Computed values

[hybrid DFT (HSE06)] orthorhombic Al1 Si2 Y2 [Immm], -0.5% biaxial strain in the (001) plane (remark: without LO-TO splitting): highest optical phonon frequency at Γ = 396 cm⁻¹
[DFT (r2SCAN)] rock-salt HfN [Fm-3m]: a = 4.525 Å, crystal density = 13.80 g cm⁻³, average nearest-neighbor distance = 2.263 Å, shortest Hf–neighbor distance in the first coordination shell = 2.263 Å, largest Hf–ligand distance in the first coordination shell = 2.263 Å [lab value: a = 4.518 Å (fcc), density 13.84 g/cm³ (fcc, theoretical density)]
[hybrid DFT (HSE06)] Ba2HfS2Se2 [I4/mmm]: calculated E_g^dir = 1.436 eV
[r²SCAN+D3(BJ)] triclinic As1 P1 Sc2 Se8 [P1], on the lattice of Au2AsPSe8 (remark: without LO-TO splitting): highest optical phonon frequency at Γ = 444 cm⁻¹
[DD-RSH-CAM+SOC] FrAu3S2 [P-3m1]: calculated energy band gap = 3.48 eV
[DFT (PBEsol)] orthorhombic Cu2 S4 Si1 Zn1 [Pmn2_1], -1.5% biaxial strain in the (001) plane: static ε_r = 9.6
[GFN1-xTB (tight binding)] trigonal ordered Ga0.25Al0.75As [P3m1], on the lattice of InAl3As4 (remark: without LO-TO splitting): highest optical phonon frequency at Γ = 347 cm⁻¹
[DFT (PBEsol)] tetragonal C1 N1 Ti2 W2 [I-4m2]: elastic tensor component C33 = 269.1 GPa, elastic tensor component C44 = 98.69 GPa, Drude plasma energy ħω_p averaged over directions = 2.777 eV, Drude ħω_p (ab-plane component) = 3.049 eV, ħω_p,c = 2.131 eV, ⟨ρλ⟩ (orientational average) = 14.90 10⁻¹⁶ Ω m²
[MACE-MPA-0 (machine-learned potential)] tetragonal Li1 Mg2 Y3 [P4/mmm]: shear modulus (VRH average) = 24.26 GPa, Young's modulus E in the Hill approximation = 59.75 GPa, elastic tensor component C11 = 56.91 GPa, elastic tensor component C12 = 25.46 GPa, elastic tensor component C13 = 28.09 GPa, elastic tensor component C33 = 56.51 GPa
[DFT (PBEsol)] cubic Ga1 Mg1 Pd2 [Fm-3m] (remark: without LO-TO splitting): highest optical phonon frequency at Γ = 289 cm⁻¹
[r²SCAN+D4] cubic B1 C4 Cu1 N4 [P-43m]: static ε_r = 3.3
[DFT (PBEsol)] MgAg2TiSe4 [I-4], +2.25% shear strain between [110] and [001] (remark: without LO-TO splitting): highest optical phonon frequency at Γ = 319 cm⁻¹
[DFT (PBEsol)] SrLa2ZrO6 [R3]: static ε_r = 19.3
[DFT (r2SCAN)] cubic Ge1 Hf1 Ir1 Li1 [F-43m], +4.5% shear strain between [001] and [110]: average nearest-neighbor distance = 2.621 Å, shortest Ir–neighbor distance in the first coordination shell = 2.629 Å, largest Ir–ligand distance in the first coordination shell = 2.762 Å
[hybrid DFT (HSE06)] tetragonal Rh3 Ti2 Y1 [P4/mmm]: elastic tensor component C33 = 332.2 GPa, elastic tensor component C44 = 47.60 GPa, Poisson's ratio (Hill) = 0.327, v_L (polycrystal) = 5.513 km/s, polycrystalline transverse sound velocity = 2.793 km/s, elastic Debye temperature θ_D = 367.4 K
[MACE-MPA-0 (machine-learned potential)] tetragonal ordered Zr2Ge0.5Si0.5 [I422] (remark: without LO-TO splitting): highest optical phonon frequency at Γ = 227 cm⁻¹
[MACE-MPA-0 (machine-learned potential)] tetragonal Pt1 Y3 Zn2 [P4/mmm]: bulk modulus = 68 GPa
[TM] monoclinic Cd1 S2 Sn1 [C2] (remark: doubtful: it relaxed to a cell whose proportions differ from the given one's by over 8%): hole conductivity effective mass (directional harmonic mean) = 0.439 mₑ
[DFT (PBEsol)] h-TiAl2, -1% biaxial strain in the (100) plane: volume = 15.4 Å^3/atom [lab value: unstrained TiAl2 (Cmmm): volume 16.09 Å³/atom (diffraction)]
[SevenNet-l3i5 (machine-learned potential)] hexagonal Ga1 Pt2 Ti1 [P6_3/mmc]: ΔE_f = -0.85 eV/atom
[hybrid DFT (HSE06)] cubic Au1 Hf1 Li2 [F-43m] (remark: without LO-TO splitting): highest optical phonon frequency at Γ = 396 cm⁻¹
[mBEEF] monoclinic Bi2 In2 Pb1 [C2/m] (remark: doubtful: it includes the strain energy of another functional's geometry): ΔE_f = 0.05 eV/atom
[MACE-MPA-0 (machine-learned potential)] monoclinic Bi2 O7 Sn2 [C2/m] (remark: without LO-TO splitting): highest optical phonon frequency at Γ = 748 cm⁻¹
[DFT (r2SCAN)] ScZrZn4Ga2 [P-6m2]: crystal density = 6.686 g cm⁻³, average nearest-neighbor distance = 2.617 Å, a = 4.222 Å, c = 8.643 Å, mean distance d_avg of the 11 nearest atoms from the Zn site = 2.772 Å
[hybrid DFT (HSE06)] rhombohedral As2 Cs1 K2 Mg1 Rb1 [R3m]: calculated energy band gap = 0.92 eV
[PET-OMat-S (machine-learned potential)] monoclinic Ge1 Si3 W1 Zr3 [Pm]: softest optical mode frequency at q = 0 (negative if unstable) = 109.8 cm⁻¹
[hybrid DFT (HSE06)] tetragonal Fe2 Ge2 La1 [I4/mmm], -0.8% uniaxial strain along [100] (remark: without LO-TO splitting): highest optical phonon frequency at Γ = 343 cm⁻¹
[DFT (LDA)] Zr2NbNi2 [Immm] (remark: doubtful: it includes the strain energy of another functional's geometry): ΔE_f = -0.23 eV/atom
[PET-OMat-S (machine-learned potential)] hexagonal Ca1 I1 N1 Sr1 [P-6m2] (remark: without LO-TO splitting): highest optical phonon frequency at Γ = 420 cm⁻¹
[DFT (r2SCAN)] Ga2SiTe [I-42d]: a = 5.908 Å, c = 11.83 Å, crystal density = 4.749 g cm⁻³, average nearest-neighbor distance = 2.485 Å, mean interatomic distance between silicon and its 4 nearest neighbouring atoms = 2.400 Å
[DFT (r2SCAN)] monoclinic Hf1 O6 Ti2 [Cm]: softest optical mode frequency at q = 0 (negative if unstable) = -104.5 cm⁻¹, mean electronic dielectric constant ε_∞ = 5.495, zero-frequency electronic refractive index (directional average) = 2.344
[DFT (PBEsol)] monoclinic ordered Sc0.5Al0.5N [C2/m], +1% uniaxial strain along [100]: calculated E_g^dir = 1.572 eV